Crystal, Symmetry, Case, Theory, Result, experimental value
Cr4NiGaC2, P-6m2, -, DFT-r2SCAN, D_calc 7.075 g cm⁻³; average nearest-neighbor distance 2.103 angstrom; unit-cell parameter a 2.825 angstrom; lattice constant c 12.24 angstrom; average Cr-site bond length (3 nearest neighbors) 1.944 angstrom, -
TiV3Si2C6, P3m1, -, DFT-r2SCAN, D_calc 4.014 g cm⁻³; average nearest-neighbor distance 1.918 angstrom; unit-cell parameter a 3.161 angstrom; lattice constant c 15.72 angstrom; average V-site bond length (4 nearest neighbors) 1.949 angstrom, -
A15 Zr3Sn, -, -, DFT-PBEsol, D_calc 7.559 g cm⁻³; average nearest-neighbor distance 2.865 angstrom; unit-cell parameter a 5.565 angstrom; average Zr-site bond length (14 nearest neighbors) 3.234 angstrom, "a = 5.634 Å (beta-W type, Guinier X-ray diffraction)"
BaZrP2 (barium zirconium phosphide), "R-3m, rhombohedral", -, DFT-r2SCAN, D_calc 4.822 g cm⁻³; average nearest-neighbor distance 2.830 angstrom; unit-cell parameter a 3.993 angstrom; lattice constant c 21.74 angstrom; average Zr-site bond length (6 nearest neighbors) 2.712 angstrom, -
Hf2ZrS4Se2, "P-3m1, trigonal", -, r2SCAN+D3(BJ), D_calc 5.827 g cm⁻³; average nearest-neighbor distance 2.586 angstrom; unit-cell parameter a 3.673 angstrom; lattice constant c 17.92 angstrom; average Zr-site bond length (6 nearest neighbors) 2.666 angstrom, -
TaW4MoAs6 (tantalum tungsten molybdenum arsenide), "P3m1, trigonal", -, DFT-r2SCAN, D_calc 11.40 g cm⁻³; average nearest-neighbor distance 2.520 angstrom; unit-cell parameter a 3.062 angstrom; lattice constant c 26.23 angstrom; average As-site bond length (4 nearest neighbors) 2.541 angstrom, -
ordered Ga0.6Al0.4P0.8As0.2, "R3m, rhombohedral", -, DFT-r2SCAN, D_calc 3.685 g cm⁻³; average nearest-neighbor distance 2.371 angstrom; unit-cell parameter a 3.891 angstrom; lattice constant c 47.64 angstrom; average As-site bond length (4 nearest neighbors) 2.420 angstrom, -
HfIrSb (hafnium iridium antimonide), "P4/nmm, tetragonal", -, DFT-r2SCAN, D_calc 12.35 g cm⁻³; average nearest-neighbor distance 2.756 angstrom, -
ZrCo3B2 (zirconium cobalt boride), "P6/mmm, hexagonal", -, DFT-r2SCAN, D_calc 7.902 g cm⁻³; average nearest-neighbor distance 2.175 angstrom; unit-cell parameter a 4.835 angstrom; lattice constant c 3.007 angstrom; average Zr-site bond length (20 nearest neighbors) 2.846 angstrom, "a = 4.863, c = 3.043 Å (diffraction)"
ScSbGa2O6, "R3, rhombohedral", -, DFT-r2SCAN, D_calc 5.910 g cm⁻³; average nearest-neighbor distance 1.977 angstrom; unit-cell parameter a 5.349 angstrom; lattice constant c 27.36 angstrom; average Ga-site bond length (6 nearest neighbors) 2.021 angstrom, -
SrPbSi (strontium lead silicide), "Pnma, orthorhombic", -, DFT-PBEsol, D_calc 6.469 g cm⁻³; average nearest-neighbor distance 3.031 angstrom; unit-cell parameter a 7.550 angstrom; lattice parameter b 4.592 angstrom; lattice constant c 9.563 angstrom; average Pb-site bond length (4 nearest neighbors) 2.977 angstrom, -
germanium tetrafluoride, "I-43m, cubic", pressure: 1 GPa, HSE06+D3, D_calc 3.297 g cm⁻³, GeF4 (I-43m) at ambient pressure: density = 3.148 g/cm³ (solid)